First-principles data

Zn4AlGaO7 (zinc aluminum gallium oxide) [P63/mmc, no. 194], ε_biax = +1.5% in the (0001) plane by HSE06 => computed minimum vertical band gap 3.043 eV
Al2 Au1 I1 S3 [Cm, no. 8] by DD-RSH-CAM => computed minimum vertical band gap 2.998 eV
IrC6N6H3 [P-31m, no. 162] by HSE06 => computed minimum vertical band gap 6.968 eV, hole effective mass mh* harmonically averaged over directions 2.454 m_0
C14H12N2Se4 [P-1], at 2 GPa by HSE06+D3 => computed minimum vertical band gap 1.265 eV, hole effective mass mh* harmonically averaged over directions 2.063 m_0
Al4 Ga4 S1 Se7 [P3m1, no. 156], ε_biax = +3% in the (0001) plane by HISS => computed minimum vertical band gap 1.609 eV
silicon(IV) selenide [P21/c, no. 14] by evGW0@r2SCAN => computed minimum vertical band gap 4.022 eV
C4 Cl4 S3 [P-1, no. 2], ε_biax = +1.5% in the (001) plane by PBE0 => computed minimum vertical band gap 4.053 eV
Mg1 Se2 Te4 Zn5 [P3m1, no. 156], uniaxial strain ε = +2.25% along [1-100] by PBEsol => computed minimum vertical band gap 0.641 eV
Cl1 P1 Se1 [P21/m, no. 11], in the AsSeCl lattice by HSE06+D3(BJ) => computed minimum vertical band gap 1.141 eV, median energy of optical transitions 4.776 eV
C4H5N3O2 [P1, no. 1], at 4 GPa by rVV10 (remark: doubtful: it relaxed to a cell whose proportions differ from the given one's by over 8%) => computed minimum vertical band gap 1.605 eV
CH6N4O4 [P21/c, no. 14], at 4 GPa by HSE06+D3 => computed minimum vertical band gap 3.507 eV
HfTiS3Se [Cm], on the lattice of HfZrS3Se by HSE06+D3(BJ) => computed minimum vertical band gap 1.204 eV
stolzite (lead tungsten oxide), uniaxial strain ε = +0.5% along [001] by r2SCAN => computed minimum vertical band gap 3.695 eV [experiment: unstrained PbWO4 (scheelite, I41/a): band gap 3.9 eV]
ordered AlP0.2Sb0.8 [R3m, no. 160], ε_biax = +1.5% in the (0001) plane by PBEsol => computed minimum vertical band gap 0.221 eV
Ga2 Se1 Te2 [Imm2, no. 44], uniaxial strain ε = +1.5% along [100] by WC => computed minimum vertical band gap 0.959 eV [experiment: unstrained Ga2 Se1 Te2 (defect zincblende with ordered vacancy planes, F-43m): band gap 1.22 eV (optical transmission and reflectance)]
C6HF2N3O6 [C2, no. 5] by PBE0 => computed minimum vertical band gap 5.197 eV
C16H4Cl4N4 [P-1, no. 2], at 1 GPa by HSE12s => computed minimum vertical band gap 2.283 eV
Ag2CeN2 (silver cerium nitride) [P-3m1, no. 164], ε_biax = +2.4% in the (0001) plane by HSEsol => computed minimum vertical band gap 1.090 eV
K2CAs2 [I4/mmm] by DD-r2SCANH => computed minimum vertical band gap 2.942 eV
thiocarbamide [P21/c, no. 14], at 2 GPa by HISS => computed minimum vertical band gap 6.002 eV, hole effective mass mh* harmonically averaged over directions 2.126 m_0
HgI [I4/mmm], at 2 GPa by GW (G0W0@r2SCAN) => computed minimum vertical band gap 2.780 eV
ε-bismuth sesquioxide [Pccn, no. 56], uniaxial strain ε = -1% along [100] by revTPSS => computed minimum vertical band gap 2.373 eV [experiment: unstrained Bi2O3 (β, tetragonal, P-421c): band gap 2.58 eV]
Al2 Ge1 Mg1 O6 [P-3m1, no. 164], ε_biax = -0.8% in the (0001) plane by QSGW => computed minimum vertical band gap 4.232 eV
ScBiSe3 (scandium bismuth selenide) [P-1, no. 2], in the ScBiS3 lattice by HSE06 => computed minimum vertical band gap 1.747 eV